First-principles data

| Compound | Symmetry | Case | Method | Remark | Result | experiment |
|---|---|---|---|---|---|---|
| Mg2InCr3S8 | R-3m | Fe substituting for Mg, 1 in 4 | HSE06 | not the ground state | calculated ε(lowest unoccupied) − ε(highest occupied) 1.342 eV; total magnetization of the cell 22 Bohr magnetons; highest spin magnetic moment among all atomic sites 3.541 Bohr magnetons | - |
| titanium palladium sulfide Ti2PdS6 | P-1, triclinic | nanosheet, 2 layers | HSE12 | - | calculated VBM–CBM gap 1.40 eV | - |
| (311) fluorite CeO2 surface | - | 9.8 Å film | HSE06 | - | calculated VBM–CBM gap 3.62 eV | bulk CeO2 (fluorite, Fm-3m): band gap 3.23 eV (diffuse reflectance) |
| Ge2Ni2Pd4Si | Amm2, orthorhombic | zinc substitutional on palladium (ZnPd) (site 1 of 3), 1 in 16 | r²SCAN+rVV10+SOC | doubtful: it includes the strain energy of another functional's geometry | energy of substitution 0.89 eV | - |